compound	space group	case	theory	result	experiment
VO<sub>2</sub>	Cmcm, orthorhombic	(010) facet, film thickness 10.4 Å	HSE06 hybrid DFT	E<sub>vac</sub> − E<sub>VBM</sub> 3.9 eV	-
hcp Ag	-	-	PET-OMat-S (machine-learned potential)	average volume per atom 18 Å3/atom	volume 17.81 Å³/atom (diffraction)